First-principles data

Crystal & Symmetry & System & measured & Theory & Result \\
\hline
L12 Pd3Sn & Pm-3m & - & volume = 15.71 Å³/atom (diffraction) & r²SCANh & atomic volume 15.9 Å^3/atom \\
CdIn2S4 & Fd-3m & - & volume = 22.48 Å³/atom (diffraction) & rVV10 & atomic volume 24.1 Å^3/atom \\
iron(III) selenite (Fe₂(SeO₃)₃) & P6₃/m, hexagonal & - & volume = 14.04 Å³/atom (293 K, diffraction) & vdW-DF2 & atomic volume 15.4 Å^3/atom \\
InBa₃S₄Cl & I4/mcm, tetragonal & - & - & RPBE & enthalpy of formation -1.73 eV per atom \\
1T-zirconium disulphide & - & - & - & MS2 & calculated direct band gap 2.01 eV \\
Sn₂Co₃S₂ & R3̄m, rhombohedral & - & ordered moment = 0.32 μB (rhombohedral shandite-type, kagome Co layers, single crystal, for Co, 2 K, bulk magnetization) & r²SCAN+rVV10 & site-resolved spin magnetic moment of Co 0.43 Bohr magnetons \\
barium manganese trioxide (BaMnO₃) & P6₃mc, hexagonal & - & BaMnO3 (hexagonal, P63/mmc): ordered moment = 3 μB (for Mn, 1.8 K) & PBE & site-resolved spin magnetic moment of Mn 2.21 Bohr magnetons \\
antifluorite Mg2Ge & Fm-3m & - & formation enthalpy = -114 kJ/mol & PET-MAD (a learned potential that was trained on r²SCAN), at its own relaxed structure and not DFT's & enthalpy of formation -0.36 eV per atom \\
CeSn3 & Pm-3m & - & formation enthalpy = -234.4 kJ/mol, or -0.6073 eV/atom (powder, direct calorimetry) & HSE06+D3 & enthalpy of formation -0.74 eV per atom \\
pyrite FeS2 & Pa-3 & - & a = 5.417 Å (pyrite) & r²SCAN+D4 & a 5.383 Å \\
KSbSe₂ & P1̄, triclinic & based on the r²SCAN-rVV10 crystal structure & - & LC-ωPBE & calculated direct band gap 6.43 eV \\
Cs₂Sb & Pnma, orthorhombic & - & volume = 46.27 Å³/atom (diffraction) & HSE06 & atomic volume 49.9 Å^3/atom \\